First-principles data

FeAl2F9 (P-3m1)
functional: r2SCAN+U
cell volume per atom: 12.5 Å^3/atom

GdGa (No. 63)
functional: r2SCAN
cell volume per atom: 24.4 Å^3/atom

Ca2Al2Se5 (P21)
functional: r2SCAN+rVV10
cell volume per atom: 27.2 Å^3/atom

CsSnF5 (No. 12)
functional: r2SCAN
cell volume per atom: 18.1 Å^3/atom

MoB2 (No. 194)
functional: r2SCAN
cell volume per atom: 9.1 Å^3/atom
expt.: MoB2 (P6/mmm): volume 8.27 Å³/atom (diffraction)

TlCoCl3 (No. 62)
functional: HSE06
cell volume per atom: 24.0 Å^3/atom

RbKBr (No. 164)
functional: r2SCAN+rVV10
cell volume per atom: 52.6 Å^3/atom

CuNi4O8 (No. 8)
functional: r2SCAN
cell volume per atom: 9.4 Å^3/atom

Ho2Nb2Ru7Ge6 (No. 69), ISPIN = 1
functional: PBE
cell volume per atom: 16.2 Å^3/atom

NiPO4 (No. 15)
functional: r2SCAN
cell volume per atom: 9.9 Å^3/atom

K2C3O7 (No. 5)
functional: r2SCAN
cell volume per atom: 15.5 Å^3/atom

Pd5PtSn3 (P63/mcm)
functional: r2SCAN
cell volume per atom: 16.8 Å^3/atom

ordered Hf0.75Zr0.25N (No. 221)
functional: r2SCAN
cell volume per atom: 11.7 Å^3/atom

Bi2CuBr3 (No. 12)
functional: vdW-DF-cx
cell volume per atom: 30.3 Å^3/atom

MnV2O7 (No. 148)
functional: r2SCAN
cell volume per atom: 15.2 Å^3/atom

Cr2SiO5 (C2/c)
functional: r2SCAN+U
cell volume per atom: 9.2 Å^3/atom

LiCr4O2N3 (No. 166)
functional: r2SCAN
cell volume per atom: 8.8 Å^3/atom

AgFeF4 (No. 146)
functional: r2SCAN
cell volume per atom: 13.3 Å^3/atom

Li2AgBi (F-43m)
functional: HSE06
cell volume per atom: 19.6 Å^3/atom
expt.: volume 19.10 Å³/atom (diffraction)

BaCa2Br6 (No. 14)
functional: r2SCAN+rVV10
cell volume per atom: 34.2 Å^3/atom

CrMn (No. 221)
functional: r2SCAN
cell volume per atom: 14.1 Å^3/atom

GaTeSe5Cl3 (Cm)
functional: rev-vdW-DF2
cell volume per atom: 36.3 Å^3/atom

IO2 (No. 43)
functional: r2SCAN+D4
cell volume per atom: 18.7 Å^3/atom
expt.: IO2 (P21/c): volume 16.22 Å³/atom (298 K, diffraction)

RbCoO2 (No. 4)
functional: r2SCAN+U
cell volume per atom: 16.4 Å^3/atom

KAg2BaTe4 (I4mm)
functional: r2SCAN
cell volume per atom: 31.6 Å^3/atom

Rb2PbCuBr6 (No. 15)
functional: r2SCAN+rVV10
cell volume per atom: 33.8 Å^3/atom

Sr2IrH5 (I4mm)
functional: PBE
cell volume per atom: 14.1 Å^3/atom

K2NaAl(BO3)2 (P-3m1)
functional: r2SCAN
cell volume per atom: 11.0 Å^3/atom

ordered HfI0.5Cl2.5 (No. 38)
functional: r2SCAN
cell volume per atom: 31.4 Å^3/atom

Sc2MnCo4Al (No. 123)
functional: r2SCAN
cell volume per atom: 13.5 Å^3/atom

BaThO3 (No. 74)
functional: HSE06
cell volume per atom: 18.2 Å^3/atom
expt.: BaThO3 (Pm-3m): volume 17.98 Å³/atom (diffraction)

Li4ZrS4 (No. 12)
functional: r2SCAN
cell volume per atom: 19.2 Å^3/atom